Compound  Space group  Functional  S-wave velocity of the polycrystalline material [km s⁻¹]  θD from the mean sound velocity [K]  lab value
Ga4TaNb3O16  C2  MACE-MPA-0 (machine-learned potential)  3.289  492.7  -
trigonal InFe2Co9N3  P-3m1, trigonal  MACE-MPA-0 (machine-learned potential)  3.267  494.5  -
tetragonal RhCoNiAl3  P4mm, tetragonal  PBEsol  3.719  537.8  -
orthorhombic Ba3Mg2Cd2Au4  Imm2, orthorhombic  SevenNet-0 (machine-learned potential)  1.221  134.3  -
Cs2Cd2OSe2  C2/m  PBEsol  1.574  170.7  -
tetragonal Na2Fe2OSe2  I4/mmm, tetragonal  r²SCAN  2.576  329.8  Debye temperature 277 K (polycrystal, calorimetric, T^3 term of low-temperature heat capacity)
tetragonal Zr4Si4Te2SeS  I4mm, tetragonal  PBEsol  3.342  409.7  -
monoclinic InSnAu4Sb2Bi4  Pm, monoclinic  MACE-MPA-0 (machine-learned potential)  0.723  80.86  -